Compound, Symmetry, System, Functional, Remark, Result, experiment
Ni7Sc, "P-6m2, no. 187", "Vac_Ni^0 defect (site 2 of 3), 24-atom supercell, Sc-rich conditions", HSE06, doubtful: it includes the strain energy of another functional's geometry, defect formation enthalpy ΔH_f 0.58 eV, -
FeAcSrO4, "I4mm, no. 107", "H_i^0 defect, simulation box of 35 atoms", PBEsol, -, density of states within about 0.4 eV of the Fermi energy 0.334 states/eV per atom; spin polarisation of the electronic states near the Fermi level -56.19 %; total magnetic moment per cell 16.06 μB; highest spin moment of any atom 2.893 μB, -
L10 VIr, P4/mmm, "Mg substituting for V, 1 in 16", r2SCAN, -, substitution energy E_sub 0.73 eV, -
KB3H8, "Cmcm, no. 63", -, r2SCAN, doubtful, lattice parameter a 7.198 Å, "a = 7.426, b = 8.081, c = 8.196 Å (298 K, diffraction, on the paper's own axes)"
NaCl-type HfC, -, "Ga_Hf defect, 1 out of 16", r²SCAN+D3(BJ), -, density of states within about 0.4 eV of the Fermi energy 0.192 states/eV per atom, -
Sn2CoMg6, "P-62m, no. 189", -, optB86b-vdW, -, density of states within about 0.4 eV of the Fermi energy 0.490 states/eV per atom, -
WMoTe4, Pmn21, -, r²SCAN+D3(BJ), -, lattice parameter a 3.495 Å; cell parameter along the b axis 6.293 Å; lattice constant c 14.16 Å; mass per unit volume 8.428 g/cm3; average nearest-neighbour interatomic distance 2.738 Å; average layer-to-layer distance 7.078 Å, -
Hf2N2O, I4/mmm, "As substituting for O, 1 in 5", HSE06, -, computed maximum bandgap in the neighbourhood of the Fermi energy 1.008 eV; computed electronic gap between occupied and empty levels 0.787 eV; total magnetic moment per cell 1 μB; highest spin moment of any atom 0.357 μB, -
Pb2SrB3P3O15, "C2, no. 5", -, RS-DDH, -, computed energy gap 7.54 eV, -
(0001) Al surface, "R-3m, no. 166", slab thickness = 14.0 Å, HSE06, -, computed energy gap 0.00 eV, "bulk Al (Fm-3m): band gap 0 eV (a metal, no gap)"
ZnCuRhY3Mg3, "P3, no. 143", "Rh_Mg^0 defect, simulation box of 27 atoms", optB88-vdW, -, density of states within about 0.4 eV of the Fermi energy 0.751 states/eV per atom, -
(110) PtMo4Ta5 surface, "P4/mmm, no. 123", slab thickness = 9.1 Å, PBEsol, -, E_surf 2.74 J/m2, -